Calculated properties

Cs2NaNbOF5 (I4mm) was studied in SevenNet-0 (machine-learned potential), where its bulk elastic modulus equals 37 GPa.
Zr2PtPd3Si4 (P-4m2) was studied in PET-OMat-S (machine-learned potential), where its bulk elastic modulus equals 156 GPa.
AlW₄ (I4/m) was studied in PET-OMat-S (machine-learned potential), where its bulk elastic modulus equals 250 GPa.
AgCuGa2Te3Se (Pc) was studied in PBEsol, where its bulk elastic modulus equals 53 GPa.
A15 V₃Au was studied in BEEF-vdW, where its bulk elastic modulus equals 185 GPa.
BaMn₂PBi (I4mm) was studied in MACE-MPA-0 (machine-learned potential) (remark: not the ground state), where its bulk elastic modulus equals 53 GPa.
CaNiSi₃ (Cmmm) was studied in PET-OMat-S (machine-learned potential), where its bulk elastic modulus equals 93 GPa.
Within PET-OMat-S (machine-learned potential), Nb4Ru2CoCu (Amm2) is found to have a bulk elastic modulus of 196 GPa.
Within PBEsol, RbGeCl3 (R-3) is found to have a bulk elastic modulus of 8 GPa.
V₆Al₂C (Immm) was studied in SevenNet-0 (machine-learned potential) (remark: doubtful), where its bulk elastic modulus equals 203 GPa.
VO₂ (Fm-3m) (lattice parameters set to WO₂ values) was studied in vdW-DF2, where its bulk elastic modulus equals 122 GPa. When unstrained VO2 (monoclinic M1, P21/c) is measured, the bulk modulus is 194 GPa (single crystal, 300 K, single-crystal XRD equation of state).
W2RuCu (P4/mmm) was studied in PBEsol, where its bulk elastic modulus equals 292 GPa.
Sc₆SnTe₄S (C2/m) was studied in PET-MAD-S 1.6 (machine-learned potential), where its bulk elastic modulus equals 61 GPa.
Within SevenNet-l3i5 (machine-learned potential), ZrMn₆GaSi₅ (P-6m2) is found to have a bulk elastic modulus of 173 GPa.
Within vdW-DF2, InAl₅PSb₅ (P3m1) is found to have a bulk elastic modulus of 41 GPa.
BeCdSiO₄ (I-4) (lattice parameters set to BeCdGeO₄ values) was studied in PBEsol, where its bulk elastic modulus equals 92 GPa.
Within PET-OMat-S (machine-learned potential), Sc₃Zn₄Si₄ (Immm) is found to have a bulk elastic modulus of 89 GPa.
Within PBEsol, Cd₂ZnSe₂Te (I-4m2) is found to have a bulk elastic modulus of 52 GPa.
Within SevenNet-l3i5 (machine-learned potential), AuSnSb (P3m1) is found to have a bulk elastic modulus of 55 GPa.
Y₂O (P-3m1) (lattice parameters set to Sc₂O values) was studied in PBEsol, where its bulk elastic modulus equals 187 GPa.
Within PET-OMAD-S (machine-learned potential), SrRh6Sn3P (P-6m2) is found to have a bulk elastic modulus of 153 GPa.
Within LDA, K₂Ca₂SbBi (P4mm) is found to have a bulk elastic modulus of 21 GPa.
La₂FeIr₄Ge₃ (P-4m2) was studied in r2SCAN (remark: not the ground state), where its bulk elastic modulus equals 160 GPa.
La₄Pd₅In (P4/mmm) was studied in PBEsol, where its bulk elastic modulus equals 84 GPa.